First-principles data

## chalcopyrite ZnGeP2 in I-42d, +1% biaxial strain in the (110) plane
HSE results
theoretical band gap: 1.96 eV
lab value: unstrained ZnGeP2 (chalcopyrite, I-42d): band gap = 2.2 eV (298 K)

## CdZnSeTe in I212121, at 2 GPa
r2SCAN+SOC results
theoretical band gap: 1.02 eV

## Zn$_{6}$MgO$_{7}$ in R3m, no. 160
HSE results
theoretical band gap: 2.60 eV

## Pt$_{5}$Cr in P-62m, no. 189
HISS results
remark: not the ground state
theoretical band gap: 0.00 eV

## InGaAl2N4 in R3m, -1.2% biaxial strain in the (0001) plane
optB88-vdW results
theoretical band gap: 1.17 eV

## Au$_{2}$H$_{2}$SeS in Cm, no. 8
DSH results
theoretical band gap: 3.12 eV

## InAgAu$_{4}$ in C2/m, no. 12, +1.6% uniaxial strain along [001], other dimensions held
r²SCAN results
theoretical band gap: 0.00 eV

## Hf$_{2}$BTe in R-3m, no. 166
HSE12s results
theoretical band gap: 0.00 eV

## InBiS$_{3}$ in R-3, no. 148
r²SCAN results
theoretical band gap: 1.51 eV
lab value: InBiS3 (Pnma): band gap = 1.3 eV (film, 500 nm, optical absorption)

## YC$_{2}$ in C2/m, no. 12
r2SCAN+SOC results
theoretical band gap: 0.00 eV
lab value: YC2 (I4/mmm): band gap = 0 eV (a metal, no gap)

## InAl2P3 in I-4m2, +1% biaxial strain in the (001) plane
DD-PBE0 results
theoretical band gap: 2.21 eV

## AgBO2 in I-42d
GGA-PBEsol results
theoretical band gap: 1.23 eV

## InZr$_{4}$O$_{2}$S in P-6m2, no. 187
DFT-LDA results
theoretical band gap: 0.00 eV

## ZrCdO$_{3}$ in Pnma, no. 62, on the lattice of CaZrO3
GW (G₀W₀@r2SCAN) results
theoretical band gap: 3.78 eV

## Sn$_{2}$CdBaSe$_{4}$ in C2/m, no. 12
HSE results
theoretical band gap: 1.57 eV

## TaAu5 in C2/m, at 9 GPa
HSE results
theoretical band gap: 0.00 eV

## HfPdCuSn2 in I-4m2
HSE results
theoretical band gap: 0.00 eV

## Sc$_{2}$N in P6$_{3}$mc, no. 186
vdW-DF-cx results
theoretical band gap: 0.00 eV

## Cs$_{2}$Sb$_{2}$STe$_{2}$Se in P1, no. 1
DD-RSH-CAM results
theoretical band gap: 2.41 eV

## diamond (C), +1.12% shear strain between [001] and [110]
HSE results
theoretical band gap: 5.31 eV
lab value: unstrained C (diamond, Fd-3m): band gap = 5.5 eV

## Mg2PbGeAs4 in I-4
PBEsol+D3(BJ) results
theoretical band gap: 0.26 eV

## SnGa$_{2}$MgO$_{6}$ in R3, no. 146
r²SCAN results
theoretical band gap: 3.28 eV

## RuMoCr$_{2}$ in R-3m, no. 166
HSE results
theoretical band gap: 0.00 eV

## AuAgY$_{2}$Ca$_{2}$Te$_{6}$ in Amm2, no. 38
HSE results
theoretical band gap: 1.32 eV